| Crystal | Space group | Method | Volume [Å³/atom] | experimental value |
|---|---|---|---|---|
| tetragonal ordered HgSe$_{0.5}$S$_{0.5}$ | I$\bar{4}$2d | r2SCAN+rVV10 | 27 | - |
| cubic LaIr$_{2}$ | Fd$\bar{3}$m | r2SCAN | 19 | volume 18.92 Å³/atom (diffraction) |
| monoclinic C$_{6}$H$_{6}$Li$_{2}$O$_{6}$ | C2/m | r2SCAN+rVV10 | 9 | volume 9.11 Å³/atom (293 K, diffraction) |
| triclinic BaFe$_{2}$F$_{7}$ | P$\bar{1}$ | r2SCAN+U | 13 | - |
| CoFeO(PO4) | Pnma | r2SCAN+U | 11 | volume 10.90 Å³/atom (diffraction) |
| monoclinic calcium pyrovanadate | C2/m | r2SCAN | 15 | - |
| cubic CuRh$_{2}$Se$_{4}$ | Fd$\bar{3}$m | r2SCAN | 20 | - |
| monoclinic Sr$_{6}$MgRu$_{2}$O$_{12}$ | C2/m | r2SCAN | 14 | - |